DFT results

Q: What does HSE06 give for HfWN2 [P-6, No. 174] ((10-10) plane strained biaxially by +1.6%)?
A: The computed energy gap is 0.00 eV.

Q: What does HSE06 give for Al2Ga2Sb3As [P3m1, No. 156]?
A: The computed energy gap is 0.63 eV.

Experiment gives YOF (R-3m) a band gap of 7.2 eV (powder).
Task: estimate the GW (G₀W₀@PBE) result for rhombohedral yttrium oxide fluoride.
Answer: computed energy gap 6.88 eV

Task: estimate the PBEsol result for Ir8Ge [I4/mmm, No. 139] ((110) plane strained biaxially by +1%).
Answer: computed energy gap 0.00 eV

Q: What does PBEsol give for VMn2 [Fd-3m]?
A: The computed energy gap is 0.00 eV.

Experiment gives C24H12 (P21/c) an optical gap of 2.8 eV (film, 100 nm, electron energy-loss spectroscopy).
Q: What does r2SCAN+D3(BJ) give for C24H12 [P21/c] (at 3 GPa)?
A: The computed energy gap is 2.25 eV.

Q: What does r2SCAN+D3(BJ) give for CuSn2Zn3O6 [P4mm, No. 99] (remark: doubtful: a missing or small moment may come from starting with too little spin, or none)?
A: The computed energy gap is 0.00 eV.

Q: What does DD-RSH-CAM give for LiCuAg2Cl4 [Pmm2, No. 25]?
A: The computed energy gap is 4.27 eV.

Task: estimate the r2SCANh result for KCO2H [Cmcm, No. 63] ((100) plane strained biaxially by -1%).
Answer: computed energy gap 5.82 eV

Task: estimate the PBEsol+D3(BJ) result for ordered Mg0.375Hg0.625S [R3m, No. 160] (pressurized to 3 GPa).
Answer: computed energy gap 0.55 eV

Task: estimate the HSE06 result for V2Mo5 [C2/m, No. 12].
Answer: computed energy gap 0.00 eV

Q: What does MGGAC give for SrAgAs [I41md, No. 109]?
A: The computed energy gap is 0.34 eV.

Q: What does HISS give for Ti8AgPdZn2 [I4/mmm, No. 139] (uniaxial strain ε = +1% along [001])?
A: The computed energy gap is 0.00 eV.

Task: estimate the r2SCAN result for HfTiMoPd [P4mm, No. 99] ((001) plane strained biaxially by +1.2%).
Answer: computed energy gap 0.00 eV

Q: What does HSE06 give for double perovskite Ba2YSbO6 [Fm-3m] (+4.5% shear strain between [110] and [001])?
A: The computed energy gap is 5.71 eV.

In the lab, UIn3 (Pm-3m) shows a band gap of 0 eV (AuCu3 type, a metal, no gap).
Q: What does HSE06 give for UIn3 [Pm-3m, No. 221]?
A: The computed energy gap is 0.00 eV.

Q: What does LDA give for TeSe3O8 [C2, No. 5]?
A: The computed energy gap is 2.65 eV.

When unstrained GeO2 (hexagonal, quartz type, P3121) is measured, the band gap is 6.6 eV.
Q: What does AM05 give for α-quartz germanium(IV) oxide ([0001] axis strained by -3%, remaining dimensions unchanged)?
A: The computed energy gap is 3.05 eV.

Task: estimate the HISS result for C14H10N4S4 [C2/m] (-3.6% uniaxial strain along [001]).
Answer: computed energy gap 0.00 eV

Task: estimate the rMS-RPBEl result for Cs2Sr2PAs [P4mm, No. 99] ((001) plane strained biaxially by -0.75%).
Answer: computed energy gap 1.54 eV

Task: estimate the HSE06 result for Ruddlesden-Popper Ba2ZrO4 [I4/mmm, No. 139] (uniaxial strain ε = +3% along [001]).
Answer: computed energy gap 4.77 eV

Task: estimate the HSEsol result for ScBN2 [P3m1, No. 156].
Answer: computed energy gap 3.06 eV

Q: What does HSE06 give for In2Cu2Hf2Se5S [Pm]?
A: The computed energy gap is 0.93 eV.

Experiment gives AsSe (amorphous) at ambient pressure an optical gap of 1.55 eV (298 K, photon energy where absorption coefficient is about 8 cm-1, optical transmission).
Task: estimate the vdW-DF-C09 result for arsenic monoselenide [C2/c, No. 15] (pressurized to 4.5 GPa) (remark: doubtful: the gap is so narrow that the bands may be crossed or inverted).
Answer: computed energy gap 0.11 eV